DFT results

* chalcopyrite AgInS2 (I-42d, No. 122), [100] axis strained uniaxially by +2%: PBEsol volume per atom 23.9 Å³/atom [lab value: unstrained AgInS2 (I-42d): volume = 24.16 Å³/atom (diffraction)]
* Mg4SeTe3 (R3m, No. 160), (0001) in-plane biaxial strain of -0.8%: evGW0@r²SCAN calculated Eg 3.62 eV
* MgGeP2 (I-42d, No. 122): r2SCAN volume per atom 22.0 Å³/atom
* Zn5S3Te2 (C2, No. 5), uniaxial strain ∥ [010]: +3%, transverse dimensions constant: PBEsol calculated Eg 1.32 eV
* Sc2Co3Pt (R-3m, No. 166): HSE06 DOS within ~0.2 eV of EF 0.369 states/eV per atom, spin polarisation near the Fermi level -41.69 %, largest local magnetic moment (spin contribution) 1.906 μ_B
* Ga2Se2Te (I41md), +4.5% biaxial strain in the (100) plane, other dimensions held: r2SCAN mean NN distance 2.489 Å, shortest Te–neighbor distance in the first coordination shell 2.568 Å, longest center-to-vertex distance in the Te coordination polyhedron 2.599 Å
* ZrFe4Au (F-43m, No. 216), (001) in-plane biaxial strain of -1%: EAM (force field) E(ε) − E(0) 2.555 meV per atom, mean biaxial stress (tension positive) -3.072 GPa
* Ti3VC2Sn2 (P3m1, No. 156): PET-OMAD-S (machine-learned potential) lowest optical phonon frequency at Γ (imaginary shown as negative) 70.15 cm-1
* MgSnO3 (Cmcm, No. 63): r2SCAN volume per atom 10.8 Å³/atom
* CaC2N2Se2 (C2/c, No. 15), [010] axis strained uniaxially by +2.4%: PBEsol calculated Eg 2.80 eV
* WTaNbMo3 (Cmm2, No. 35): PET-MAD-S 1.6 (machine-learned potential) ΔHf -0.05 eV/atom
* CaAsH (P21/m, No. 11), in the unit cell of SrAsH: PBEsol0+SOC (remark: without LO-TO splitting) highest phonon wavenumber at q = 0 (without LO–TO splitting) 2003 cm-1
* TaNbNi6 (Cmmm, No. 65): r2SCAN average distance from Nb to its 12 nearest neighbors 2.574 Å
* Ba2HgIn (Fm-3m, No. 225): r²SCAN+D4 ΔHf -0.56 eV/atom
* MgCaTe2 (P4/mmm, No. 123): PET-OMAD-S+D3(BJ) (machine-learned potential) second-order elastic constant C44 21.03 GPa, ν (Hill average) 0.217, polycrystalline longitudinal sound velocity 4.195 km/s, isotropic aggregate VS 2.520 km/s, Debye temperature derived from elastic moduli 275.9 K
* Ba3GeS5 (P-43m, No. 215): HSE06 (remark: doubtful: it includes the strain energy of another functional's geometry) ΔHf -1.69 eV/atom